DFT (PBEsol) run on Zn6InGa8 (space group R-3, No. 148) finished: formation energy = 0.1 eV atom⁻¹
optB88-vdW run on IrCoCuSi (space group F-43m, No. 216), Au_{Cu} center, 1 in 8 (remark: doubtful: it includes the strain energy of another functional's geometry) finished: ΔE_sub = 1.8 eV
HSE06 hybrid DFT run on Ga6AlInAs6Sb2 (space group Pm, No. 6) (remark: doubtful: it includes the strain energy of another functional's geometry) finished: mixing energy relative to Ga3AlAs3Sb and Ga3InAs3Sb in the R3m structure = -2.010 meV atom⁻¹
HSE06 hybrid DFT run on In4N3P (space group Pm), C substituting for N (site 2 of 3), 1 in 12 finished: calculated gap between the highest occupied and lowest unoccupied levels = 0.000 eV
PBEsol+U run on U4Te3O4 (space group I4/mmm, No. 139) finished: max. atomic spin moment m_s = 1.966 μB
DFT (PBEsol) run on NaZnSO4F (space group C2/c, No. 15), N_{O} center (site 2 of 2), 1 in 16 finished: total spin moment per cell = 1 μB, max. atomic spin moment m_s = 0.468 μB
optPBE-vdW run on W3Ni2N (space group P4132), neutral Ni vacancy, 24-atom cell finished: N(E) within ~0.4 eV of E_F = 0.594 states/eV per atom
MACE-MPA-0 (machine-learned potential) run on Ti10Ge7 (space group P-31m, No. 162), Ta_{Ti} center (site 2 of 3), 1 in 20 finished: ΔE_sub = 0.6 eV
DFT (PBEsol) run on Zr2Ni2Sn (space group P42/mnm), neutral Sn vacancy, 40-atom cell, from the pure elements finished: ΔE_f = 3.6 eV
r2SCAN-L run on SrIn2I4 (space group C2/m, No. 12), (110) surface, 13.3 Å film finished: electron affinity = 2.6 eV
r2SCAN+SOC run on TaNb11 (space group Immm, No. 71), (001) surface, 9.8 Å film (remark: doubtful: it includes the strain energy of another functional's geometry) finished: surface energy = 2.4 J/m2
PET-MAD-S 1.6 (machine-learned potential) run on Zr6SeS3 (space group Amm2) finished: formation energy = -1.4 eV atom⁻¹
HISS run on Ag6Cu (space group R-3m), (11-20) surface, 7.1 Å film finished: work function φ = 4.1 eV
optB88-vdW run on La2PdZn (space group P21/m, No. 11), Mg_{Zn} center, 1 in 8 finished: N(E) within ~0.4 eV of E_F = 0.966 states/eV per atom
PET-MAD-S 1.6 (machine-learned potential) run on ZrTiN (space group C2/m, No. 12), V_{Zr} (q = 0) center, 36-atom cell, from the pure elements finished: ΔE_f = 3.5 eV
MS-B86bl run on ScRhCoSi2 (space group I-4m2), neutral Si-on-Co antisite, 25-atom cell, from the pure elements (remark: doubtful: it includes the strain energy of another functional's geometry) finished: ΔE_f = 1.6 eV
r2SCAN+SOC run on Sc2PdAu (space group P4/mmm, No. 123) finished: N(E) within ~0.4 eV of E_F = 0.672 states/eV per atom
SCAN+rVV10 run on SnPtO4 (space group P2/m), Bi substituting for Sn, 1 in 4 (remark: doubtful: it includes the strain energy of another functional's geometry) finished: ΔE_sub = 3.3 eV
r2SCAN+SOC run on A15 V3Co, Ru_{V} center, 1 in 24 finished: ΔE_sub = -0.1 eV
PBEsol+DMFT run on HfTaSe2Te2 (space group Cm), Cr substituting for Ta, 16.7% Cr finished: largest local d moment surviving at long times in the paramagnet = 3.284 μB, largest instantaneous d-shell magnetic moment = 3.516 μB
r2SCAN meta-GGA run on gamma′-Ni3Al (space group Pm-3m, No. 221) finished: N(E) within ~0.4 eV of E_F = 0.610 states/eV per atom, degree of spin polarisation around E_F = -51.30 %, max. atomic spin moment m_s = 0.349 μB [lab value: ordered moment 0.075 μB (cubic Cu3Au type (L1_2), for Ni, magnetisation)]
SevenNet-l3i5 (machine-learned potential) run on TaIr2Ga (space group P4/mmm, No. 123), V_{Ta} (q = 0) center, 32-atom cell, from the pure elements finished: ΔE_f = 2.1 eV
TM run on ZrWTi3C5 (space group R3m, No. 160), V_{C} (q = 0) center (site 1 of 5), 40-atom cell finished: N(E) within ~0.4 eV of E_F = 0.278 states/eV per atom
WC run on VPt2Pd6 (space group Fmmm, No. 69), Cu_{Pt} center, 1 in 6 finished: N(E) within ~0.4 eV of E_F = 0.973 states/eV per atom